InGaO3 (R3c) by DFT (PBEsol) -> theoretical band gap 1.7 eV [observed: InGaO3 (β-Ga2O3 type, C2/m): band gap 3.3 eV (approximate)]
CdTi (100) (#129), 7.2 Å thin film by DFT (PBEsol) -> work function 3.8 eV
rhombohedral boron nitride, nanosheet, N = 4 layers by HSE06@PBE (remark: doubtful) -> ionization potential 6.3 eV
Sb₂STe₂ (#160), nanosheet, N = 3 layers by r²SCAN+D3(BJ) (remark: doubtful: so small a gap may close between the k-points) -> theoretical band gap 0.0 eV
MnSe₂ (manganese diselenide) (#205), neutral Mn-site vacancy (V_Mn), 24-atom simulation cell by DFT (PBEsol) (remark: not the ground state) -> density of states within about 0.4 eV of the Fermi level 0.659 states/eV per atom, spin polarisation near the Fermi level -78.28 %, net spin moment of the cell 9.114 μB, largest spin moment on one atom 1.347 μB
LiI (P63mc), (10-10) surface, 7.9 Å film by HSE06 hybrid DFT -> ionization potential 7.3 eV [observed: LiI (Fm-3m): ionisation energy 7.3 eV (photoemission threshold)]
L11 CuPt (#166) by DFT-LDA (remark: doubtful: it includes the strain energy of another functional's geometry) -> energy of formation -0.1 eV per atom
GaScN₂ (11-20) (#156), 5.1 Å thin film by DFT (PBEsol) (remark: doubtful: it includes the strain energy of another functional's geometry) -> surface energy 1.6 J/m²
ReMoS₂Te₂ (110) (#44), 5.1 Å thin film by r2SCAN meta-GGA -> density of states within about 0.2 eV of the Fermi level 0.400 states/eV per atom
SnGeSi4 (Cm), (010) surface, 4.0 Å film, hydrogen-capped by PET-OMAD-S (machine-learned potential) -> surface energy relative to the bulk and H2 molecules 0.194 J/m²
Mg₄P₂Se (#123), Te replacing Se (Te_Se), 1 out of 4 by DFT (PBE) -> density of states within about 0.4 eV of the Fermi level 0.415 states/eV per atom
ZnHg₂S₂Se (11-20) (#156), 8.3 Å thin film by DFT (PBE) -> ionization potential 5.7 eV
TiO₂ (titanium dioxide) (#139), Cl replacing O (Cl_O) (2-fold site), x_Cl = 4.17% by DFT (PBEsol) -> theoretical widest gap near the Fermi level 1.347 eV, theoretical gap between filled and empty levels 0.000 eV [observed: undoped TiO2 (I41/amd): band gap 3.17 eV (powder, 295 K, diffuse reflectance)]
Al₃Ga₃NiCoPt₂ (#6) by PET-OMat-S (machine-learned potential) -> energy of formation -0.6 eV per atom
WS₃ (tungsten trisulfide) (#130), neutral W-site vacancy (V_W), 32-atom simulation cell by WC -> theoretical widest gap near the Fermi level 0.377 eV, theoretical gap between filled and empty levels 0.377 eV
TiMo3N4 (P-6m2), O substituting for N (next to 6 Mo), under +1.5% of biaxial strain in the (0001) plane, 1 in 16 by DFT (PBE) -> density of states within about 0.4 eV of the Fermi level 0.497 states/eV per atom
ZnCdSe₂ (11-20) (#156), 8.3 Å thin film by DFT-LDA -> electron affinity 4.4 eV
In₅AlTe₃Se₃, nanosheet by MACE-MPA-0+D3(BJ) (machine-learned potential) -> energy of mixing from In2TeSe and Al2TeSe as such sheets -1.295 meV/atom
In₂Ni (#225), neutral interstitial H atom (Hᵢ), 24-atom simulation cell by DFT (PBEsol) -> density of states within about 0.4 eV of the Fermi level 0.431 states/eV per atom
Sn₂Ge₃CSi₄ (#8) by DFT (PBEsol) (remark: doubtful: the cell and its end members may not have kept one structure) -> energy of mixing from SnGe2Si2 and SnC2Si2 in the Cm structure 102.4 meV/atom
ZnCdS₂ (#156) by r2SCAN meta-GGA -> lattice constant a 3.965 Å, lattice constant c 6.579 Å
3R-MoS2 (R3m), sheet, 4 layers by DFT-LDA (remark: doubtful) -> ionization potential 5.4 eV [observed: MoS2 (2H monolayer, P63/mmc): ionisation energy 6.02 eV (monolayer, UPS)]
W (tungsten), (111) surface slab, thickness ~7 Å, Au replacing the outermost W atoms by optB86b-vdW -> theoretical band gap 0.0 eV
Ga₃InO₆ (#146) by DFT (PBEsol) -> lattice constant a 5.136 Å, lattice constant c 13.70 Å, density 6.686 g/cm³, mean distance to the nearest neighbour 1.956 Å, mean distance from Ga to its 6 nearest neighbours 2.016 Å